[r2SCAN] Sn3WO6 [C2/m], (100) surface: surface energy = 0.2 J/m2
[r2SCAN+rVV10] Cs2BaPbF6 [P21/c]: calculated least direct gap = 5.39 eV
[strained cells' stresses (r2SCAN)] triclinic MoLiO2 [P-1, #2]: longitudinal modulus, as AMSET was given it = 286 GPa
[r2SCAN+rVV10] Na3In5F12 [Im-3]: net magnetic moment = 0.0 μB/atom
[HSE06 with spin-orbit coupling] hexagonal InBiS2 [P63/mmc, #194]: band gap by HSE06 with spin-orbit coupling = 0.09 eV, inversion energy by HSE06 (negative if inverted) = -4.86 eV, topological band gap by HSE06 = 0.00 eV
[r2SCAN] 1T-NiLi2O2: volume = 8 Å³/atom; vs measured: NiLi2O2 (Immm): volume 9.39 Å³/atom (diffraction)
[HSE06] Zn4P6N12S [I-43m]: calculated band gap = 5.8 eV
[r2SCAN] trigonal Ni2CoHf2MgSb2As [P3m1, #156]: net magnetic moment = 0.0 μB/atom
[r2SCAN] Fe4Ni6Pt3 [I-43m]: shear modulus = 63 GPa, Young's modulus = 173 GPa
[MPB, on r2SCAN with the gap of HSE06] rhombohedral Nb4TiPb3Ba3O18 [R3m, #160]: least pitch of two waveguides at 450 nm = 541 nm
[r2SCAN+rVV10] Zn3GeP2Se2 [Pm]: shear modulus = 39 GPa, Young's modulus = 101 GPa
[r2SCAN+U] monoclinic W2SrO6 [C2/m, #12] (remark: without LO-TO splitting): highest zone-center phonon frequency = 765 cm-1